Computed values

Crystal  Space group  System  Theory  Theoretical band gap [eV]  measured
SiC  P3m1  -  HISS  3.17  SiC (4H, P63mc): band gap = 3.3 eV (approximate)
In2Se3  Cm, #8  -  RS-DDH  1.25  In2Se3 (phase not stated): band gap = 1.25 eV (298 K)
ordered PtS0.5Se1.5  Cm, #8  at a pressure of 6 GPa  HSE06+D3(BJ)  0.00  -
SrAl2O4  Pnma  at 10 GPa  r2SCAN  5.23  SrAl2O4 (P21) at ambient pressure: optical gap = 6.5 eV (onset of fundamental absorption in VUV spectra)
ZrInAl2  I-4m2, #119  -  r2SCAN  0.00  -
Sr2MgZr3N6  C2/m, #12  -  mTASK  1.56  -
Rb2Ca2PAs  P4mm  -  r2SCANh  2.37  -
PbGe2SSe2  P-3m1, #164  -  HSE06  0.28  -
KInSTe  Cc, #9  -  WC  1.59  -
Zr3SeS5  R3  -0.5% biaxial strain in the (0001) plane  LDA  0.73  -
CsH2I  Pmmn  +1.6% biaxial strain in the (001) plane  evGW@r2SCAN  7.88  -
rhombohedral BiAlO3  R3c, #161  +2.4% biaxial strain in (11-20), no Poisson relaxation  HSE06  4.25  -